{"formula": "hexagonal Sn3Y5", "sg": "P63/mcm", "case": "La replacing Y (La_Y) (15-fold site), 1 in 20", "xc": "r2SCAN", "substitution energy E_sub [eV]": 0.23}
{"formula": "monoclinic Nb2AsP", "sg": "C2", "case": "neutral As-site vacancy (V_As) (site 2 of 2), 36-atom cell, from the pure elements", "xc": "PET-MAD-S 1.6+D3(BJ) (machine-learned potential)", "formation energy E_f [eV]": 3.88}
{"formula": "monoclinic Sn3CuAu2(100) surface", "sg": "C2/m", "case": "19.5 Å film", "xc": "PBEsol", "D(E) averaged from about 0.2 eV below to about 0.2 eV above EF [states/eV per atom]": 0.383}
{"formula": "stannite-type MnCu2GeSe4", "case": "neutral Se antisite on the Ge site (Se_Ge), 32-atom cell", "xc": "PBEsol+DMFT", "highest long-lived on-site d-electron moment in the paramagnetic (PM) phase [μB]": 4.409, "largest instantaneous d-shell magnetic moment [μB]": 4.457}
{"formula": "monoclinic TaZr7C4N4", "sg": "Pm", "xc": "optPBE-vdW", "D(E) averaged from about 0.4 eV below to about 0.4 eV above EF [states/eV per atom]": 0.318}
{"formula": "rhombohedral CuAg2Co2", "sg": "R3m", "xc": "SevenNet-l3i5 (machine-learned potential)", "elastic stiffness c44 [GPa]": 36.82, "Hill-averaged Poisson ratio": 0.352, "longitudinal sound velocity vl (polycrystalline) [km s⁻¹]": 4.750, "S-wave velocity of the polycrystalline material [km s⁻¹]": 2.268, "elastic-constant Debye temperature TD [K]": 314.2}
{"formula": "orthorhombic Zn6Ni5Co", "sg": "Cmmm", "xc": "r2SCAN", "D(E) averaged from about 0.4 eV below to about 0.4 eV above EF [states/eV per atom]": 0.423}
{"formula": "orthorhombic Pt2Ti", "sg": "Immm", "xc": "PBEsol", "calculated energy gap [eV]": 0.00}
{"formula": "HfTa2Al2", "sg": "P4/mbm", "case": "(101) surface, 10.8 Å film", "xc": "HSE06", "D(E) averaged from about 0.2 eV below to about 0.2 eV above EF [states/eV per atom]": 0.424}
{"formula": "MgLa2MnO6", "sg": "R-3", "case": "Li substituting for Mg, 1 in 4", "xc": "HSE06", "remark": "doubtful: it includes the strain energy of another functional's geometry", "substitution energy E_sub [eV]": 4.13}
{"formula": "Ag2GaAl6", "sg": "C2/m", "case": "(100) surface, 12.7 Å film", "xc": "r2SCAN", "average nearest-neighbor distance ⟨dNN⟩ [Å]": 2.759, "geometric slab thickness excluding atomic radii [Å]": 11.15, "closest atom–atom distance [Å]": 2.739}
{"formula": "triclinic SnC2N2S2", "sg": "P-1", "case": "Cl replacing S (Cl_S) (site 1 of 2), 1 in 8", "xc": "HSE06", "remark": "doubtful", "calculated max. energy gap near EF [eV]": 1.875, "expt.": "undoped SnC2N2S2 (P-1): optical gap = 3.37 eV (powder, diffuse reflectance)"}
{"formula": "B2 AlRu", "case": "Sb replacing Al (Sb_Al), 25% Sb", "xc": "r2SCAN", "lattice parameter a [Å]": 3.037, "mean dopant-site bond length (CN = 8) [Å]": 2.630, "ΔV/V (per-atom volumes) [%]": 5.599}
{"formula": "TaAu", "sg": "P4/mmm", "case": "(101) surface, 11.8 Å film", "xc": "HSE12s", "electron work function [eV]": 4.70}
{"formula": "cotunnite (PbCl2)", "sg": "Pnma", "case": "(110)-oriented surface, 3.6 Å film", "xc": "PBEsol", "ionization potential [eV]": 6.60}
{"formula": "hexagonal SnAlTi4C2", "sg": "P-6m2", "case": "neutral Al-site vacancy (V_Al), 32-atom cell", "xc": "r2SCAN", "average outward relaxation of the first-neighbor shell around the defect [Å]": 0.009, "largest displacement of a host atom [Å]": 0.052}
{"formula": "rhombohedral Al5PAsSb3(11-20) surface", "sg": "R3m", "case": "8.4 Å film", "xc": "PBEsol", "ionization potential [eV]": 5.08}
{"formula": "monoclinic Al3In5P3As5", "sg": "Pm", "case": "neutral P-site vacancy (V_P) (next to 1 Al and 3 In), 32-atom cell", "xc": "r2SCAN", "remark": "doubtful", "total magnetization of the cell [μB]": 0.333, "largest atomic spin magnetic moment [μB]": 0.037}
{"formula": "tetragonal Au2AsPO8", "sg": "P-4", "xc": "PBEsol", "longitudinal sound velocity vl (polycrystalline) [km s⁻¹]": 4.008, "S-wave velocity of the polycrystalline material [km s⁻¹]": 2.391, "elastic-constant Debye temperature TD [K]": 333.9}
{"formula": "YNiIn2", "sg": "Cmcm", "case": "(001) surface, 10.9 Å film", "xc": "mBEEF", "calculated energy gap [eV]": 0.00}
{"formula": "monoclinic Hf2Ti5C2N5", "sg": "C2/m", "case": "neutral Hf-site vacancy (V_Hf), 42-atom cell", "xc": "r2SCAN", "D(E) averaged from about 0.4 eV below to about 0.4 eV above EF [states/eV per atom]": 0.291}
{"formula": "orthorhombic MoTa2Ti", "sg": "Immm", "xc": "PET-MAD-S 1.6 (machine-learned potential)", "E_f [eV per atom]": -0.11}
{"formula": "orthorhombic Ga3PtSr", "sg": "Cmcm", "xc": "r2SCAN+SOC", "remark": "doubtful: it includes the strain energy of another functional's geometry", "E_f [eV per atom]": -0.75}
{"formula": "monoclinic HgCd5Te6", "sg": "C2", "xc": "PBEsol", "direction-averaged hole mass mh (harmonic mean) [mₑ]": 0.092, "Hill-averaged shear modulus GH [GPa]": 14.14, "E_VRH [GPa]": 38.09, "Hill-averaged Poisson ratio": 0.347, "longitudinal sound velocity vl (polycrystalline) [km s⁻¹]": 3.124}
{"formula": "orthorhombic NiBaGe", "sg": "Pnma", "case": "Sb replacing Ge (Sb_Ge), 1 in 8", "xc": "r2SCAN", "substitution energy E_sub [eV]": -0.62}
{"formula": "trigonal ZrHf5C6", "sg": "P-3m1", "case": "neutral H in an interstitial position (H_i), 36-atom cell, from the pure elements", "xc": "PBEsol", "formation energy E_f [eV]": 0.57}
{"formula": "SrH2S2", "sg": "P-3m1", "case": "sheet, 1 layer", "xc": "rVV10", "direction-averaged hole mass mh (harmonic mean) [mₑ]": 0.813}
{"formula": "orthorhombic AlGaSe3", "sg": "Cmc21", "case": "2D sheet, 1 layer", "xc": "r2SCAN+D3(BJ)", "cleavage energy [J/m^2]": 0.31}
{"formula": "In2Sr2O5", "case": "(100) slab, about 14 Å thick (on the ordered crystal's own axes), with Ca for the outermost Sr", "xc": "PBEsol", "ionization potential [eV]": 4.61}
{"formula": "tetragonal Zn2Ru2CaB", "sg": "P4/mmm", "xc": "SCAN+rVV10", "D(E) averaged from about 0.4 eV below to about 0.4 eV above EF [states/eV per atom]": 0.599}
{"formula": "hexagonal Sn3InAu2", "sg": "P-6m2", "xc": "r2SCAN", "D(E) averaged from about 0.4 eV below to about 0.4 eV above EF [states/eV per atom]": 0.434}
{"formula": "Rh", "case": "vanadium on a lattice site, 12.5% V", "xc": "PBEsol+DMFT", "highest long-lived on-site d-electron moment in the paramagnetic (PM) phase [μB]": 0.338, "largest instantaneous d-shell magnetic moment [μB]": 1.918}